Computed values

With PBEsol, we obtain for the (11-20) facet of InGaAsSb (P3m1, trigonal) (6.6 Å film) (remark: doubtful: it includes the strain energy of another functional's geometry) a surface energy of 0.52 J/m².

With PET-OMat-S (machine-learned potential), we obtain for a Cl substitutional on Se (site 2 of 3) in Hf₂ZrSe₆ (P-3m1, trigonal) (1 in 24) (remark: doubtful: it includes the strain energy of another functional's geometry) a substitution energy of -0.80 eV.

Calculations on HfZrSi2 (P21/m) with PET-MAD-S 1.6 (machine-learned potential) yield a formation energy of -0.92 eV per atom.

With revPBE, we obtain for Y₂AlSnSi₂ (C2/m, monoclinic) (remark: without LO-TO splitting) a highest zone-center phonon of 295 cm⁻¹.

Calculations on a neutral Cl vacancy defect in La₂CCl (R-3m, rhombohedral) (28-atom cell) with PBEsol yield a density of states within about 0.4 eV of the Fermi level of 0.467 states/eV per atom.

Calculations on a (11-20) slab of Sr₂NF (about 8 Å thick ({110} on the underlying cubic axes)) with PBE+D3(BJ) yield a calculated smallest direct gap of 0.615 eV.

With SevenNet-0+D3(BJ) (machine-learned potential), we obtain for a neutral Al vacancy defect (site 1 of 2) in GaAl₂Sb₃ (P3m1, trigonal) (24-atom cell, from the pure elements) a formation energy of 1.14 eV.

Calculations on a neutral Ga vacancy defect (site 4 of 5) in InGa₅As₂Sb₄ (P3m1, trigonal) (36-atom cell) with LDA yield a calculated gap between filled and empty levels of 0.000 eV.

With MEAM (force field), we obtain for Ni₂Cu₅ (C2/m, monoclinic) a shear modulus (Hill average) of 62.03 GPa and a Young's modulus (Hill average) of 164.2 GPa.

With PET-OMat-S+D3(BJ) (machine-learned potential), we obtain for Zn₅S₂SeTe₂ (Imm2, orthorhombic) (remark: without LO-TO splitting) a highest zone-center phonon of 294 cm⁻¹.

Calculations on a Sr substitutional on Ba in BaAu₅ (P6/mmm, hexagonal) (1 in 6) with r²SCAN (remark: doubtful) yield a density of states within about 0.4 eV of the Fermi level of 0.340 states/eV per atom.

Calculations on the (100) surface of SiGe (Ama2) (7.8 Å film, hydrogen-capped) with PBE0@PBE yield a calculated smallest direct gap of 2.424 eV.

With PET-MAD-S 1.6 (machine-learned potential), we obtain for ScGa₂Al₃N₆ (C2/m, monoclinic) a formation energy of -1.16 eV per atom.

Calculations on a 2D sheet of Janus SnSSe (P3m1, trigonal) (1 layer) with r2SCAN+D3(BJ) (remark: doubtful: it includes the strain energy of another functional's geometry) yield a formation energy of -0.44 eV per atom.

Calculations on the (010) facet of PdNiSi₂ (Pmn2₁, orthorhombic) (5.4 Å film) with LDA yield a calculated band gap of 0.00 eV.

Calculations on MnBi2S4 (R-3m) with LDA yield a hole mass (harmonic mean over directions) of 0.443 m_e and a largest spin moment on one atom of 4.656 μB.

Calculations on the (010) surface of Ta2AsP (Imm2) (5.1 Å film) with PBE yield a mean distance to the nearest neighbour of 2.506 Å, a distance between the film's outermost nuclei of 3.682 Å and a shortest distance between two atoms of 2.446 Å.

With PET-OMat-S (machine-learned potential), we obtain for WSiC₂ (P3m1, trigonal) a volume of 11.7 Å³ per atom.

Calculations on Cd₄STeSe₂ (Pm, monoclinic) with LDA yield a formation energy of -0.51 eV per atom.

With LDA, we obtain for the (010) facet of Na₅LiC₆ (Imm2, orthorhombic) (18.2 Å film) (remark: doubtful: it includes the strain energy of another functional's geometry) a surface energy of 0.46 J/m².

With PBE+D3(BJ), we obtain for CaHBr (P4/nmm, tetragonal) a volume of 19.0 Å³ per atom. When it is measured, the volume is 19.62 Å³/atom (diffraction).

Calculations on the (100) surface of Mg3SSe2 (I-4m2) (4.1 Å film) with PBE+D3(BJ) yield an electron affinity of 2.90 eV.

With PBE, we obtain for La2AlGaO6 (R-3) (remark: doubtful: it includes the strain energy of another functional's geometry) an energy of mixing from LaGaO3 and LaAlO3 in the R-3c structure of 4.023 meV/atom.

Calculations on a sheet of Mn2P2SeS5 with PBEsol (remark: not the ground state; doubtful) yield a lattice constant a of 6.030 Å.

Calculations on an Al substitutional on Si in Pd₂Ni₂SiGe₃ (Pm, monoclinic) (1 in 4) with r²SCAN yield a substitution energy of -0.46 eV.

Calculations on the (010) facet of TiTaAl₄ (Amm2, orthorhombic) (3.9 Å film) with PET-OMAD-S (machine-learned potential) yield a surface energy of 1.94 J/m².

With PBE, we obtain for a neutral Li interstitial in Na₅LiF₆ (P-3m1, trigonal) (36-atom cell) a largest shift of a host atom of 1.255 Å.

Calculations on the (11-20) facet of GaAl₂P₃ (P3m1, trigonal) (7.8 Å film) with MS2 yield an ionization energy of 5.95 eV.

Calculations on the (0001) facet of alpha-quartz GeO₂ (7.7 Å film) with LDA yield an ionization energy of 8.37 eV.

With revPBE, we obtain for HfIrSi₂ (Pmn2₁, orthorhombic) a density of states within about 0.2 eV of the Fermi level of 0.396 states/eV per atom.

Calculations on T′-phase La₂CuO₄ with PBE yield a volume of 14.6 Å³ per atom. When La2CuO4 (Cmce) is measured, the volume is 13.63 Å³/atom (diffraction).

Calculations on a neutral Ti vacancy defect in TiNbB₄ (P6/mmm, hexagonal) (24-atom cell) with r²SCAN yield a mean outward shift of the defect site's first shell of neighbours of -0.025 Å and a largest shift of a host atom of 0.025 Å.